Computed values

compound	space group	system	method	remark	calculated energy gap [eV]	experiment
Ta₂Co	I4/mcm, #140	ε = +1.6% along [001], all other strain components zero	GGA-PBEsol	-	0.00	unstrained Ta2Co (C16, I4/mcm): band gap 0 eV (a metal, no gap)
MoSn₂S₂Se₄	P3m1, #156	-	HSE	-	0.00	-
Ru₆Ag₆CuNi₃	Fmm2, #42	+6.75% shear deformation between [001] and [100]	HSE	-	0.00	-
In2GaBNP3	P1	-2% biaxial strain in the (010) plane	evGW@r²SCAN	-	0.63	-
C₁₂H₁₀CuN₁₂	P1̄, #2	under biaxial strain of -0.75% in the (001) plane	HSE06+D3(BJ)	-	3.76	-
MgPt₂Ni	P4/mmm, #123	magnetic ordering: ferromagnetic	mBEEF	-	0.00	-
GaCu₂Ag	P4/mmm, #123	-	HSE12s	-	0.00	-
Au₂Ge	Fm3̄m, #225	-	WC	-	0.00	-
LaLuNi₄Ga₂	P6̄m2, #187	-	WC	-	0.00	-
Ba₂Cu₂HfS₅	C2/m, #12	-	DD-RSH-CAM+SOC	-	1.44	-
C₁₄H₁₂F₁₂I₂N₂	P1̄, #2	-	HISS	-	5.73	-
Ta₃TiRh₄Cu₁₆	P4̄3m, #215	under 8 GPa	GGA-PBEsol	-	0.00	-
Pt₄NiAl₂Ge₃	Amm2, #38	-	GGA-PBEsol	-	0.00	-
Pd8Mn	I4/mmm	spins alternating (001) planes	GGA-PBEsol	-	0.00	-
Hf₂PdC	Cmcm, #63	-	HSE	-	0.00	-
C₂H₃P	Cmc2₁, #36	-	HSE06+D3	-	4.67	-
C₂₄H₁₆F₄I₂N₂	P1̄, #2	+1.2% uniaxial deformation along [010]	vdW-DF-cx	-	3.03	-
Na₂SiS₃	C2/m, #12	-	HSE	-	3.43	-
YOBr	R-3m	on the lattice of YOCl	HSE06+D3	-	4.95	-
Rb₂SrSn₂S₄	C2/m, #12	under biaxial strain of +2% in the (001) plane	GW (G₀W₀@HSE06)	-	2.00	-
CsRuO₃	P2₁/c, #14	-	HSE	not the ground state; doubtful	2.20	-
Cs3TlF4	R3m	-	PBE0	-	5.94	-
Mg₄Hg₃S₆Se	R3m, #160	-	HSE	-	1.52	-
Nb3B4	Immm	-	optB86b-vdW	-	0.00	band gap 0 eV (metallic, no gap)
Au₃PSe₄	I4̄2m, #121	-	vdW-DF	-	0.00	-
In₂BiP	P4̄m2, #115	-	LDA	-	0.00	-
Hf₄MoGa	P4/mcc, #124	cell parameters taken from Hf₄FeGa	HSE	-	0.00	-
Zn₆CTeCl₆	P4/mmm, #123	-	HSE12s	-	0.00	-
Pt₂AgIn₄	R3̄m, #166	-	HISS	-	0.00	-
Sr₂CuO₂Cl₂	I4/mmm, #139	-	WC	-	0.00	optical gap 2.0 eV (roughly, at the peak of the charge-transfer exciton, at an unstated temperature, from the optical absorption spectrum)
SnVF₅	Immm, #71	treated as non-magnetic	HSE	doubtful	1.50	-
Nb4Mo8IrRh3	Cm	+1.5% biaxial strain in the (001) plane	HSE	-	0.00	-